| Crystal | Symmetry | System | Functional | Remark | Result | experimental value |
|---|---|---|---|---|---|---|
| Cs1 Cu1 O1 | No. 139 | - | PET-OMAD-S (machine-learned potential) | - | bulk modulus 27 GPa | - |
| CdPt2Al | P4/mmm | - | WC | doubtful: it includes the strain energy of another functional's geometry | heat of formation -0.74 eV atom⁻¹ | - |
| Ta | Im-3m | +0.5% biaxial strain in the (111) plane | LDA | - | density of states N(E) averaged over approximately EF ± 0.2 eV 1.316 states/eV per atom; average vF 6.185 10⁵ m/s; elastic strain energy 0.839 meV atom⁻¹; direction-averaged in-plane stress σip (positive for tension) 1.448 GPa | - |
| C12H24As2Te2 | No. 2 | - | r2SCAN+D4 | - | theoretical E_gap 0.00 eV | - |
| CsCl-type NiMn | - | +1% [001] uniaxial strain | WC | - | theoretical E_gap 0.00 eV | unstrained NiMn (L1_0, P4/mmm): band gap 0 eV (a metal, no gap) |
| Fe4 Pd1 Pt1 | No. 216 | -1% [001] uniaxial strain | BEEF-vdW | - | magnetic moment per atom 1.70 μB per atom | - |
| Mg1 Pb1 Se2 | No. 8 | - | SCAN | doubtful: it includes the strain energy of another functional's geometry | energy relative to the ordered C2/m structure -10.09 meV atom⁻¹ | - |
| Co2 S1 | No. 63 | - | vdW-DF2 | - | average volume per atom 15.5 Å³ per atom | - |
| In3Ga4P6As | Cm | - | HSE06 | - | theoretical minimum direct energy gap 1.790 eV | - |
| Co4 Nb1 Ru1 | No. 216 | - | LDA (VWN) | - | density of states N(E) averaged over approximately EF ± 0.2 eV 1.601 states/eV per atom; spin polarization near the Fermi level -33.42 %; largest on-site spin moment 1.155 Bohr magnetons | - |
| O6 Pb1 Sn2 Zn1 | No. 146 | - | r²SCAN | - | effective mass of electrons 0.42 mₑ | - |
| B1 Lu1 P1 Ru2 | No. 63 | - | HISS | - | average volume per atom 14.3 Å³ per atom | - |
| Ge1 Sc4 Te3 | No. 221 | - | r²SCAN | - | ν_VRH 0.251; isotropic aggregate VP 4.895 km/s; transverse sound velocity vt of the polycrystalline aggregate 2.823 km/s; Debye temperature from elastic constants 321.7 K | - |
| La1 O3 Sc1 | No. 74 | - | HSE06 | - | theoretical minimum direct energy gap 5.593 eV | La1 O3 Sc1 (Pnma): band gap 6.0 eV (onset of optical conductivity) |
| Cd1 O7 Si2 Zr1 | No. 5 | - | HSE06 | - | Cd-site bond length averaged over the 4 nearest neighbours 2.246 angstrom | - |
| Ga7 Ni2 Sc1 | No. 139 | cell parameters taken from ScPt2Ga7 | PBEsol | - | theoretical E_gap 0.00 eV | - |